Calculated properties

CaGa$_{4}$O$_{7}$ (calcium gallium oxide) in C2/c, +1% [010] uniaxial strain by PET-OMAD-S+D3(BJ) (machine-learned potential) -> volume 13 Å³ per atom; vs experiment: unstrained CaGa4O7 (C2/c): volume 13.36 Å³/atom (diffraction)
CTe2 in Pbcn by vdW-DF3-opt2 -> hole mass (harmonic mean over directions) 0.488 m_e
Rb$_{2}$CuTlF$_{6}$ (rubidium copper thallium fluoride) in Fm$\bar{3}$m by r2SCAN -> volume 16 Å³ per atom
Ag2 Ba1 S1 Se3 Ti1 in Cm by PBEsol -> electron effective mass 0.58 electron masses
intermetallic Cu$_{3}$ZnAl$_{2}$ in Imma by PBEsol -> volume 13 Å³ per atom
Pt2 S1 Se5 Sn1 in P3m1, -3.6% isotropic strain within the (0001) plane by HSE06+D3 -> volume 22 Å³ per atom
Ti8CoPd3 in P4/mmm by PBEsol -> lattice constant a 3.032 Å, lattice constant c 19.68 Å, density 6.986 g/cm³, mean distance to the nearest neighbour 2.675 Å
SrTi$_{2}$HfO$_{6}$ (strontium titanium hafnium oxide) in P$\bar{6}$m2 by PBEsol+DMFT -> largest lasting moment of a d shell in the paramagnet 0.873 μB, largest instantaneous moment of a d shell 1.304 μB